First-principles data

crystal  symmetry  theory  E_f [eV atom⁻¹]  observed
Cu2ZnSnSe4  I-42m  SCAN  -0.41  Cu2ZnSnSe4 (I-4): formation enthalpy = -391.91 kJ/mol (298 K, calorimetry from elements)
CoGa3  P42/mnm  rev-vdW-DF2  -0.25  formation enthalpy = -117.6 kJ/mol (powder, 298 K, direct synthesis calorimetry)